Volume: theory against experiment

### Ba3Pb5 (Cmcm)
| source | value | notes |
|---|---|---|
| DFT (PBEsol) | 35.44 Å³/atom | calculated |
| DFT (r2SCAN) | 37.36 Å³/atom | calculated |
| DFT (PBE) | 37.97 Å³/atom | calculated |
| measured | 35.91 Å³/atom | diffraction |

### CaCo4(TeO3)4Cl2 (C2/c)
| source | value | notes |
|---|---|---|
| HSE06+D3 | 15.26 Å³/atom | calculated |
| r2SCAN+U+rVV10 | 15.52 Å³/atom | calculated |
| measured | 15.96 Å³/atom | 296 K, diffraction |

### SrGeO3 (P-1)
| source | value | notes |
|---|---|---|
| hybrid DFT (HSE06) | 15.2 Å³/atom | calculated |
| DFT (r2SCAN) | 15.07 Å³/atom | calculated |
| measured | 15.06 Å³/atom | diffraction |

### C10H20N6NiO8S2 (P-1)
| source | value | notes |
|---|---|---|
| MACE-MPA-0+D3(BJ) (machine-learned potential) | 10.1 Å³/atom | calculated |
| r2SCAN+rVV10 | 8.83 Å³/atom | calculated |
| rVV10 | 9.094 Å³/atom | calculated |
| measured | 9.36 Å³/atom | 293 K, diffraction |